Calculations on HfSnO₄ (space group #141) with PET-OMat-S (machine-learned potential) yield a volume of 13.2 Å³ per atom.
With r2SCAN+D3(BJ), we obtain for Ti3HfCN3 (space group I4mm) a DOS near EF (about ±0.2 eV) of 0.336 states/eV per atom.
With r2SCAN+rVV10, we obtain for TlHI₂ (space group #15) an enthalpy of formation of -0.49 eV/atom.
With HSE06 hybrid DFT, we obtain for Ba₄BiTeSBr (space group #119) a conduction-band effective mass of 0.38 m0.
With GGA-PBEsol, we obtain for Si₂CGe (space group #115) a volume of 14.9 Å³ per atom.
With LDA+U, we obtain for Cd₂MnI₅Cl (space group #8) a largest single-site spin moment (m_max) of 4.549 Bohr magnetons.
With r2SCAN meta-GGA, we obtain for NbZr₃C₄ (space group #47) a DOS near EF (about ±0.2 eV) of 0.215 states/eV per atom.
Calculations on V (space group #229) with AM05 yield a volume of 12.9 Å³ per atom. In the lab, it shows a volume of 13.82 Å³/atom (diffraction).
With N12, we obtain for CdHgSeTe (space group #6) (+0.8% uniaxial strain along [001]) a volume of 32.1 Å³ per atom.
With HSE06+D3(BJ), we obtain for TlClBr₂ (space group #1) (remark: doubtful) a mh* (harmonic average over directions) of 1.301 m0.
With optB88-vdW, we obtain for AuCu₃ (space group #166) a DOS near EF (about ±0.4 eV) of 0.264 states/eV per atom.
With r2SCAN meta-GGA, we obtain for Hf₂VAu (space group #123) a volume of 18.4 Å³ per atom.
Calculations on ordered Sn₀.₅Si₀.₅O₂ (space group #1) with GGA-PBEsol yield a crystal density of 3.043 g/cm³, an avg. NN distance rNN of 1.705 angstrom, a cell parameter a of 5.292 angstrom, a b-axis length of 7.081 angstrom, a cell parameter along the c axis of 7.089 angstrom and an avg. distance from Sn to its 4 NNs of 1.940 angstrom.
With r2SCAN meta-GGA, we obtain for scheelite-type ScVO4 (space group I41/a) (remark: without LO-TO splitting) a highest Γ-point phonon frequency of 839 cm-1. Measurements on it find a highest zone-centre phonon of 826.1 cm⁻¹ (powder, Raman).
Calculations on HfIrAuIn (space group #216) with r2SCAN meta-GGA yield a crystal density of 15.68 g/cm³, an avg. NN distance rNN of 2.863 angstrom, a cell parameter a of 6.612 angstrom and a mean distance d_avg of the 8 nearest atoms from the Au site of 2.863 angstrom.
Calculations on BeCdSeTe (space group #9) with GGA-PBEsol yield a calculated band gap of 1.59 eV.
With r2SCAN meta-GGA, we obtain for Hf5In (space group P4/mmm) a volume of 22.1 Å³ per atom.
With r2SCAN meta-GGA, we obtain for Au₂In₂Te₃Se (space group #1) (remark: doubtful) a low-frequency dielectric constant of 14.2.
With GGA-PBEsol, we obtain for AuTlSe₂ (space group #5) a polycrystalline shear modulus in the Voigt-Reuss-Hill approximation of 10.58 GPa, a VRH-averaged elastic modulus E of 27.01 GPa, a Poisson's ratio (Voigt–Reuss–Hill average) of 0.277, an aggregate compressional wave velocity VP of 2.001 km/s, a shear sound speed (polycrystalline) of 1.112 km/s and an elastic-constant Debye temperature TD of 122.7 K.
Calculations on ordered CdS₀.₂Se₀.₈ (space group #160) with PBEsol+D3(BJ) yield a volume of 26.7 Å³ per atom.
Calculations on InGaSe2Te (space group Cm) (-2.25% biaxial strain in the (001) plane) with optPBE-vdW yield an E_strain of 9.047 meV per atom and a half-trace of the in-plane stress tensor (compression negative) of -2.191 GPa.
Calculations on BaZnIn₃ (space group #107) with r2SCAN meta-GGA yield a volume of 27.4 Å³ per atom.
With r2SCAN meta-GGA, we obtain for RbBeCl₃ (space group #36) (+2.4% uniaxial strain along [001]) a longest Rb–X distance (X = first-shell neighbor) of 3.868 angstrom and a mean transverse strain ε_trans of -0.774 %.
Calculations on CdHgBe₂Te₄ (space group #156) with SCAN yield a calculated band gap of 0.64 eV.
Calculations on TiSi₃C₄ (space group #8) with MACE-MPA-0 (machine-learned potential) yield a bulk modulus B0 of 184 GPa.
Calculations on CdAt₂ (space group #166) (at 0.5 GPa) with HSE06+D3 yield a volume of 38.4 Å³ per atom.
Calculations on MgZnPb2As4 (space group I-4) with r2SCAN meta-GGA yield a cell parameter a of 6.041 angstrom, a cell parameter along the c axis of 12.24 angstrom, a crystal density of 5.976 g/cm³ and an avg. NN distance rNN of 2.553 angstrom.
With r2SCAN meta-GGA, we obtain for TaV₂Mo₅ (space group #139) (on the lattice of TaNb2Mo5) (remark: without LO-TO splitting) a highest Γ-point phonon frequency of 283 cm-1.
With EAM (force field), we obtain for Pd₃AgCu₂ (space group #164) (+1.2% shear strain between [11-20] and [0001]) an E_strain of 0.227 meV per atom and a τ_shear of 0.424 GPa.
Calculations on Ga₂AlP₃ (space group #25) with GGA-PBEsol yield an enthalpy of formation of -0.46 eV/atom.
With GGA-PBEsol, we obtain for K₂PBr₅ (space group #107) an enthalpy of formation of -1.16 eV/atom.
Calculations on GaAlNAs (space group R3m) (+3.6% shear strain between [0001] and [11-20]) with DFT-LDA yield a DOS near EF (about ±0.2 eV) of 0.154 states/eV per atom, an average electron speed at the Fermi level of 5.128 10⁵ m/s, an E_strain of 2.409 meV per atom and a τ_shear of 1.364 GPa.